Computed values

MgMo2O7 (No. 148) was studied in HSE06, where its calculated least direct gap equals 5.46 eV.

Within r2SCAN, Ba2Bi2OSe4 (No. 12) is found to have a calculated least direct gap of 1.60 eV.

PdGa4O8 (No. 12) was studied in r2SCAN, where its calculated least direct gap equals 1.89 eV.

Within r2SCAN, KSnNb2N5 (No. 62) (NM calculation) is found to have a calculated least direct gap of 1.63 eV.

Within r²SCAN+rVV10, LaBi3O6 (No. 2) (NM calculation) is found to have a calculated least direct gap of 2.14 eV.

Within r2SCAN, YGa3O6 (No. 15) is found to have a calculated least direct gap of 3.69 eV.

Sr2RhO5 (No. 33) was studied in HSE06, where its calculated least direct gap equals 1.59 eV.

Within HSE06, CoIn2GaO6 (No. 38) is found to have a calculated least direct gap of 2.60 eV.

MnFeSe2I (R3m) was studied in r²SCAN+rVV10, where its calculated least direct gap equals 0.43 eV.

Within r²SCAN+U, Li2MgFeO4 (Pmn21) is found to have a calculated least direct gap of 0.53 eV.

Within HSE06, CaSeO3 (No. 161) is found to have a calculated least direct gap of 4.83 eV.

Rb3SmSb2 (No. 49) was studied in HSE06 (remark: 4f levels left out), where its calculated least direct gap equals 1.47 eV.

Within r2SCAN, Ba2HfOS3 (No. 139) is found to have a calculated least direct gap of 2.45 eV.

Within HSE06, Pb2Tc3O8 (No. 10) is found to have a calculated least direct gap of 2.17 eV, a density of 8.69 g/cm³ and an energy above competing phases of 82 meV/atom.

Within HSE06, BiBO3 (No. 160) is found to have a calculated least direct gap of 4.76 eV.

Within r²SCAN+rVV10, Al2ZrS5 (P21/m) is found to have a calculated least direct gap of 1.48 eV.

KBi2VO6 (Cc) was studied in r²SCAN+rVV10, where its calculated least direct gap equals 3.11 eV.

As measured, Cu3VO4 (I-42m) has an optical gap of 1.17 eV (roughly, at an unstated temperature, by diffuse reflectance, on a powder). Within r²SCAN+U+rVV10, Cu3VO4 (No. 121) is found to have a calculated least direct gap of 1.23 eV.

SiSe2 (No. 122) was studied in HSE06, where its calculated least direct gap equals 3.51 eV.

Within r²SCAN+U+rVV10, MoF3 (R-3c) is found to have a calculated least direct gap of 4.45 eV.

Within r²SCAN+U, BaTi2O4 (No. 51) is found to have a calculated least direct gap of 1.48 eV.

BaAlRhO4 (P21/m) was studied in r2SCAN, where its calculated least direct gap equals 2.22 eV.

Within HSE06, Cr6Se2S7 (No. 29) is found to have a calculated least direct gap of 1.05 eV.

AlNO4 (No. 2) was studied in r²SCAN+rVV10, where its calculated least direct gap equals 1.02 eV.

CuNiF7 (No. 2) was studied in HSE06, where its calculated least direct gap equals 1.87 eV.

Within HSE06, BNO4 (No. 4) is found to have a calculated least direct gap of 5.75 eV.

SnO2(N2O4) (No. 4) was studied in r²SCAN+rVV10, where its calculated least direct gap equals 2.09 eV.

Within r2SCAN, Ca2MgS3 (No. 164) is found to have a calculated least direct gap of 3.81 eV.

TiRuS3 (No. 148) was studied in r²SCAN+rVV10, where its calculated least direct gap equals 0.30 eV.

Within r²SCAN+rVV10, PN (No. 29) (NM calculation) is found to have a calculated least direct gap of 0.84 eV.

SrB2O3(OH)2 (No. 14) was studied in HSE06, where its calculated least direct gap equals 7.64 eV.

TiRuTeO7 (No. 19) was studied in r²SCAN+rVV10, where its calculated least direct gap equals 0.83 eV.